First-principles data

[PBEsol] gamma-MgH₂, input symmetry: Pca21, No. 29: ΔHf = -0.21 eV/atom; vs experiment: MgH2 (P42/mnm): formation enthalpy -75.3 kJ/mol (298.15 K)
[r²SCAN+D3(BJ)] AuScNI in R3m, rhombohedral: calculated lowest direct band-gap energy E_dir = 0.534 eV
[PET-OMAD-S (machine-learned potential)] SnS₂, nanosheet: average in-plane Young's modulus of the sheet = 84.74 N/m
[PBE] ordered Hf₀.₂₅Ti₀.₂₅Zr₀.₅O₂ in I4̄2m, tetragonal, +1.5% equibiaxial strain in (110), other strain components zero: average nearest-neighbor distance ⟨dNN⟩ = 1.996 Å, shortest center-to-vertex distance in the O coordination polyhedron = 1.861 Å, distance from O to its farthest first-shell neighbor = 2.261 Å
[r2SCAN] rock-salt RbF in Fm-3m: calculated electronic band gap = 6.42 eV; vs experiment: band gap 10.3 eV (NaCl structure)
[PBE] beta-GaN, (110)-plane biaxial strain: +1.2%: lowest zone-center optical phonon frequency (negative if imaginary) = 499.6 cm^-1
[AM05] TaTi₃Si₂Ge₂ in Pmmm, orthorhombic: calculated electronic band gap = 0.00 eV
[PW91] Ag₂Ni₃Sn₂ in C2/m, monoclinic: average DOS within approximately ±0.2 eV of the Fermi level = 0.607 states/eV per atom
[PBE] InGaCuO₄ in R3m, rhombohedral, uniaxial [112̄0] strain of +1.5%: average DOS within approximately ±0.2 eV of the Fermi level = 0.268 states/eV per atom, spin polarization near EF = -89.11 %, maximum spin magnetic moment on a single atom = 0.616 μB, energy relative to the unstrained structure = 0.473 meV atom⁻¹, longitudinal stress in uniaxial tension (+) or compression (−) = 1.021 GPa
[PBE] Ga₂AlPAs₂ in Imm2, orthorhombic, uniaxial [001] strain of -1.2%: energy relative to the unstrained structure = 0.836 meV atom⁻¹, longitudinal stress in uniaxial tension (+) or compression (−) = -0.928 GPa
[r2SCAN] Ta3C2 in P63/mmc: volume per atom = 13.3 Å^3/atom
[PBEsol] Au₃CdPb in P3m1, trigonal, uniaxial [112̄0] strain of -0.5%: mean ε_trans = 0.243 %
[HSE06@PBE] ordered Al₁.₅Ga₀.₅S₃ in R3, rhombohedral, uniaxial [0001] strain of +2.25%: calculated lowest direct band-gap energy E_dir = 2.790 eV
[rVV10] ScBaPI₂ in P6̄m2, hexagonal, under 6 GPa pressure: volume per atom = 34.5 Å^3/atom
[LDA] In₃Ag₅O₄ in C2/m, monoclinic, under 3 GPa pressure: average DOS within approximately ±0.4 eV of the Fermi level = 0.305 states/eV per atom
[PET-OMAD-S+D3(BJ) (machine-learned potential)] ordered Sn₀.₃₇₅Si₀.₁₂₅Ge₀.₅ in P3m1, trigonal, (112̄0)-plane biaxial strain: -2.4%: volume per atom = 25.1 Å^3/atom
[PBE] ordered Hf₀.₅Zr₀.₅O₂ in P4̄m2, tetragonal: me* = 0.86 mₑ
[r2SCAN] Ge₂Sb₂S₅ in Cm, monoclinic: average distance from the S site to the atoms in its nearest-neighbour shell = 2.777 Å
[PBE] PtNi₇Si₄ in P3̄m1, trigonal, under 5 GPa pressure: a-axis lattice constant = 3.910 Å, lattice constant c = 10.16 Å, density = 8.869 g/cm3, average nearest-neighbor distance ⟨dNN⟩ = 2.337 Å, mean bond length between the Pt site and its 14 nearest neighbours = 2.661 Å
[MACE-MPA-0 (machine-learned potential)] WO3 in P4/nmm: volume per atom = 14.5 Å^3/atom; vs experiment: volume 13.83 Å³/atom (diffraction)
[PBEsol] Ba2CaWS6 in I4/m (remark: doubtful: the gap is so narrow that the bands may be inverted): hole eff. mass (directional harmonic avg.) = 0.366 mₑ
[PBE] ordered Si₀.₅Ge₀.₅ in Imm2, orthorhombic, (001)-plane biaxial strain: +1%: distance from Si to its farthest first-shell neighbor = 2.462 Å, strain along the (001) plane normal = -0.411 %
[r2SCAN] cubic SrSnO₃ in Pm3̄m, cubic, under 2.5 GPa pressure: volume per atom = 13.3 Å^3/atom; vs experiment: SrSnO3 (Pnma) at ambient pressure: volume 13.07 Å³/atom (diffraction)
[LDA] CuCo₂GaO₄ in C2/m, monoclinic, (100)-plane biaxial strain: +1.6%: volume per atom = 9.9 Å^3/atom